crystal, symmetry, case, experiment, theory, result
FrCs3Cl4, Cmmm, -, -, PET-MAD-S 1.6 (machine-learned potential), shear modulus (Hill average) 5.54 GPa; Young's modulus (Hill average) 14.66 GPa; Poisson's ratio (Hill average) 0.323; longitudinal speed of sound in a polycrystal 2.410 km/s; transverse speed of sound in a polycrystal 1.231 km/s; elastic Debye temperature 116.9 K
EuIrCuZn, R3m, -, -, MACE-MPA-0 (machine-learned potential), shear modulus (Hill average) 31.04 GPa; Young's modulus (Hill average) 81.04 GPa; elastic constant C11 146.2 GPa; elastic constant C12 69.60 GPa; elastic constant C13 27.49 GPa; elastic constant C33 105.2 GPa
zincblende GaSb, F-43m, at 3 GPa, "GaSb (F-43m) at ambient pressure: shear modulus 34.2 GPa (isotropic average of measured elastic constants), C12 40.33 GPa (single crystal, 293 K, ultrasonic), C44 43.3 GPa (single crystal, 298 K, adiabatic); GaSb (cubic, F-43m) at ambient pressure: C11 88.5 GPa (298 K); GaSb (zincblende, F-43m) at ambient pressure: Young's modulus 88 GPa (isotropic polycrystal average)", PBEsol, shear modulus (Hill average) 33.01 GPa; Young's modulus (Hill average) 84.98 GPa; elastic constant C11 96.60 GPa; elastic constant C12 51.63 GPa; elastic constant C44 42.69 GPa
Na2CoSnO4, P2/m, -, -, MACE-MPA-0 (machine-learned potential), shear modulus (Hill average) 52.11 GPa; Young's modulus (Hill average) 131.7 GPa; Poisson's ratio (Hill average) 0.263; longitudinal speed of sound in a polycrystal 5.707 km/s; transverse speed of sound in a polycrystal 3.235 km/s; elastic Debye temperature 467.9 K
Mg3ZnO2S2, C2, -, -, PBEsol, shear modulus (Hill average) 27.77 GPa; Young's modulus (Hill average) 75.36 GPa; highest zone-centre vibration of the computed cell 510.9 cm⁻¹; energy of mixing from Zn2OS and Mg2OS in the I-42d structure -1.944 meV/atom; Poisson's ratio (Hill average) 0.357; longitudinal speed of sound in a polycrystal 6.407 km/s
Al5P2Sb3, C2, -, -, PET-MAD-S 1.6 (machine-learned potential), shear modulus (Hill average) 34.79 GPa; Young's modulus (Hill average) 87.60 GPa; highest zone-centre vibration of the computed cell 396.3 cm⁻¹; Poisson's ratio (Hill average) 0.259; Vickers hardness (empirical estimate) 5.253 GPa; longitudinal speed of sound in a polycrystal 5.406 km/s
TiIrCuAl6, P4mm, -, -, PET-OMat-S (machine-learned potential), shear modulus (Hill average) 47.14 GPa; Young's modulus (Hill average) 121.7 GPa; elastic constant C11 182.4 GPa; elastic constant C12 22.86 GPa; elastic constant C13 76.28 GPa; elastic constant C33 159.1 GPa
Lu3Sc3TaO12, R3, -, -, PBEsol, shear modulus (Hill average) 68.51 GPa; Young's modulus (Hill average) 181.1 GPa; highest zone-centre vibration of the computed cell 773.0 cm⁻¹; energy of mixing from Sc6TaO12 and Lu6TaO12 in the R-3 structure 8.387 meV/atom; Poisson's ratio (Hill average) 0.322; longitudinal speed of sound in a polycrystal 5.863 km/s